SF6 (P-3m1): calculated and measured properties

Volume: measured: 12.78 Å³/atom (diffraction) | calculated: r2SCAN+rVV10 11.87 Å³/atom